ordered Mg$_{0.5}$Zn$_{0.5}$Te [#115], (110) in-plane biaxial strain of +2.4%, no out-of-plane cell relaxation / PBE+D3(BJ) / calculated direct band gap: 1.260 eV
anatase-type ZrO2 [I41/amd] / TASK / calculated direct band gap: 5.399 eV [observed: ZrO2 (monoclinic, P21/c): smallest direct gap 5.3 eV (electron energy loss spectroscopy)]
ordered Mg$_{0.375}$Zn$_{0.625}$O [#6] / PBE0@PBE / calculated direct band gap: 4.014 eV
spinel Ge$_{2}$SiN$_{4}$ / WC / calculated direct band gap: 1.635 eV
K$_{3}$SbTe$_{4}$ [#161] / HSE06@PBE / calculated direct band gap: 1.052 eV
Y$_{3}$Sc$_{2}$GaN$_{6}$ [#156], ε$_{biax}$ = +1.6% in the (11$\bar{2}$0) plane / hybrid DFT (HSE06) / calculated direct band gap: 1.793 eV
MgSiN$_{2}$ [#156] / GW (G₀W₀@PBE) / calculated direct band gap: 3.030 eV [observed: MgSiN2 (Pna21): smallest direct gap 6.35 eV (film, optical transmittance)]
GaAl$_{4}$BN$_{6}$ [#8] / HSE06@PBE / calculated direct band gap: 4.762 eV